formula & symmetry & case & theory & remark & result & lab value \\
\hline
KGaS3 & Cmc21 & - & PBE0-1/3 & - & theoretical lowest direct bandgap 2.784 eV & - \\
trigonal WVS3Se & P3m1 & - & PBEsol+DMFT & - & maximum long-time d-shell magnetic moment in the paramagnetic phase 0.500 μ_B; largest unscreened (instantaneous) d-shell local moment 1.820 μ_B; quasiparticle mass renormalization 1.475 & - \\
tetragonal InCuNiPd & #119 & - & DFT-r2SCAN & - & theoretical E$_{g}$ 0.00 eV & - \\
hexagonal Cu$_{2}$Ge & #189 & - & optB88-vdW & - & mean atomic volume 13.9 Å3/atom & - \\
tetragonal AuV & #129 & under 16 GPa & BEEF-vdW & - & density of states N(E) averaged over approximately E$_{F}$ ± 0.2 eV 1.159 states/eV per atom; mean Fermi velocity ⟨v$_{F}$⟩ 2.554 10⁵ m/s; degree of spin polarisation around E$_{F}$ 5.09 %; largest atomic spin magnetic moment 0.255 μ_B & - \\
cubic calcium ferrate(IV) & - & - & HSE12 & - & density of states N(E) averaged over approximately E$_{F}$ ± 0.2 eV 0.068 states/eV per atom; degree of spin polarisation around E$_{F}$ 100 %; largest atomic spin magnetic moment 3.680 μ_B & CaFeO3 (Pnma): ordered moment = 3.5 μB (for Fe, the larger of two Fe moments, in a spiral model, at 15 K, by neutron diffraction, on a powder) \\
rhombohedral AlSiTe & #166 & - & optB88-vdW & - & mean atomic volume 27.6 Å3/atom & - \\
HfRuI6 & P-31m & -0.75% biaxial strain in the (0001) plane & PET-MAD-S 1.6+D3(BJ) (machine-learned potential) & without LO-TO splitting & top zone-centre optical mode 198 cm^-1 & - \\
trigonal RhNaRb$_{2}$I$_{6}$ & #164 & - & DFT (LDA) & - & hole effective mass (harmonic mean over directions) 0.836 m0; maximum phonon frequency at Γ (simulation cell) 217.9 cm^-1 & - \\
hexagonal BiTi$_{3}$ & #194 & - & DFT-r2SCAN & - & density of states N(E) averaged over approximately E$_{F}$ ± 0.4 eV 1.288 states/eV per atom; maximum phonon frequency at Γ (simulation cell) 253.8 cm^-1 & - \\
CsKPdGe2 & P-6m2 & -1% biaxial strain in the (10-10) plane & PET-OMAD-S (machine-learned potential) & - & mean atomic volume 40.1 Å3/atom & - \\
tetragonal Al$_{2}$GeTe & #122 & shear strain of +0.75% between the [100] and [001] directions & DFT-r2SCAN & without LO-TO splitting & top zone-centre optical mode 387 cm^-1 & - \\